formula & symmetry & case & measured & theory & remark & result \\
\hline
Zr$_{2}$TiMoN$_{4}$ & P2/m & - & - & DFT-r2SCAN & - & density of states within about 0.2 eV of the Fermi level 0.317 states/eV per atom \\
Co$_{3}$PdPt$_{2}$ & Amm2 & - & - & HISS & - & density of states within about 0.2 eV of the Fermi level 0.274 states/eV per atom; spin polarisation near the Fermi level -20.06 %; largest spin moment on one atom 2.452 μB \\
ZrVCu2Ga4 & P4mm & -3% uniaxial strain along [100] & - & DFT-r2SCAN & - & density of states within about 0.2 eV of the Fermi level 0.522 states/eV per atom; energy relative to the unstrained cell 6.364 meV/atom; uniaxial stress, positive in tension -4.330 GPa \\
cubic perovskite BaNbO$_{3}$ & - & - & - & vdW-DF-C09 & - & density of states within about 0.2 eV of the Fermi level 0.243 states/eV per atom \\
Ta$_{6}$W & C2/m & ε$_{biax}$ = +4.5% in the (010) plane & - & DFT-r2SCAN & - & density of states within about 0.2 eV of the Fermi level 1.067 states/eV per atom; energy relative to the unstrained cell 51.94 meV/atom; mean in-plane stress, positive in tension 10.19 GPa \\
FeAl & Pm-3m & ε$_{biax}$ = +1.6% in the (111) plane & unstrained FeAl (Pm-3m): ordered moment = 0 μB (for Fe) & DFT-PBEsol & - & density of states within about 0.2 eV of the Fermi level 1.130 states/eV per atom; mean Fermi velocity 3.047 10⁵ m/s; spin polarisation near the Fermi level -75.31 %; largest spin moment on one atom 0.750 μB; energy relative to the unstrained cell 7.843 meV/atom; mean in-plane stress, positive in tension 6.592 GPa \\
Ti$_{3}$NiS$_{6}$ & R-3 & ε_[1-100] = +3%, uniaxial & - & AM05 & - & density of states within about 0.2 eV of the Fermi level 0.366 states/eV per atom \\
Ti$_{2}$Co$_{3}$Cu & R-3m & - & - & r²SCAN+SOC & doubtful & density of states within about 0.2 eV of the Fermi level 0.942 states/eV per atom; largest spin moment on one atom 1.552 μB; largest orbital moment on one atom, in size 0.057 μB \\
VNi4S4 & I-42m & - & - & r²SCAN+rVV10 & - & density of states within about 0.2 eV of the Fermi level 1.008 states/eV per atom \\
V$_{2}$C & P-3m1 & - & - & MN15-L & - & density of states within about 0.2 eV of the Fermi level 0.363 states/eV per atom \\
ZrNi$_{2}$Ge & P6$_{3}$/mmc & ε$_{biax}$ = +0.8% in the (0001) plane & - & DFT-PBEsol & - & density of states within about 0.2 eV of the Fermi level 0.680 states/eV per atom; energy relative to the unstrained cell 1.893 meV/atom; mean in-plane stress, positive in tension 2.853 GPa \\
MnPt$_{7}$Si$_{2}$ & I4/mmm & ε_[001] = -3%, uniaxial & - & WC & - & density of states within about 0.2 eV of the Fermi level 0.420 states/eV per atom; spin polarisation near the Fermi level 7.80 %; largest spin moment on one atom 3.909 μB \\